Calculated properties

DFT (PBE) gives a (010)-oriented ordered Ta₀.₄Nb₀.₆N surface (space group Amm2) (7.4 Å thick) a near-Fermi-level density of states (DOS, window half-width ≈ 0.2 eV) of 0.556 states/eV per atom.

DFT (PBE) predicts that Ge substituting for Al (site 2 of 2) in D022 VAl3 (space group I4/mmm) (1 in 27) has a near-Fermi-level density of states (DOS, window half-width ≈ 0.4 eV) of 0.314 states/eV per atom.

DFT (r2SCAN) predicts that the neutral titanium vacancy in PdTiGe (space group P31m) (supercell size: 27 atoms) has a near-Fermi-level density of states (DOS, window half-width ≈ 0.4 eV) of 0.588 states/eV per atom.

In the lab, RbBF4 (Pnma) shows a formation enthalpy of -1880 kJ/mol (298.15 K, National Bureau of Standards critical evaluation of thermochemical measurements). DFT (PBEsol) predicts that RbBF₄ (space group Cmcm) has a ΔH_f of -3.05 eV/atom.